First-principles data

| Crystal | Space group | experiment | Method | Energy of formation [eV per atom] |
|---|---|---|---|---|
| BaAg(CN)3 | P21/m | - | r²SCAN | -0.15 |
| AsGeNaO5 | C2/c | - | r2SCANh | -1.72 |
| AgAlCa6 | Pmn21 | - | GGA-PBE | -0.14 |
| Br3IK2 | R-3m | - | r²SCAN | -1.33 |
| BrMn | C2/m | - | r2SCAN+U | -0.67 |
| CuNdP2Zn | P2/m | - | GGA-PBE | -0.77 |
| CeVB4 | P6/mmm | - | r²SCAN | -0.66 |
| AcI3 | P63/m | - | r2SCAN+rVV10 | -1.84 |
| Au2Cs2S4Sn | Fddd | - | r²SCAN | -0.85 |
| HgNiS2 | C2/m | - | r2SCAN+rVV10 | -0.33 |
| LiBeF3 | Ibam | LiBeF3 (phase not stated): formation enthalpy = -394.8 kcal/mol (298 K) | GGA-PBE | -3.15 |
| Ge2Ni4Te2Zr3 | I-42m | - | r²SCAN | -0.68 |
| I4MnSr | I41/a | - | r2SCAN+U+rVV10 | -1.35 |
| Tl3InCl4 | R3m | - | r2SCAN+rVV10 | -1.14 |
| KBrF6 | R-3 | - | PBE0 | -1.42 |
| CNTa2 | P4/mmm | - | r²SCAN | -0.84 |
| B2Ge5O7Te6 | C2 | - | GGA-PBE | -1.03 |
| Ag2F7Fe3O2 | Ima2 | - | r2SCAN+U | -1.98 |
| AgCrF2O | Pmma | - | GGA-PBE | -1.63 |
| FeNa4O3 | C2/m | FeNa4O3 (Cc): formation enthalpy = -1206 kJ/mol, or -1.563 eV/atom (298 K, acid solution calorimetry) | r²SCAN | -1.41 |
| O9Sr4Ta2 | C2/c | - | r²SCAN | -3.27 |
| O8PbRb2Se2 | R-3m | - | r²SCAN | -1.33 |
| AuBiNa2 | P41212 | - | r2SCAN+rVV10 | -0.24 |
| Nb3As7 | Im-3m | - | r²SCAN | -0.22 |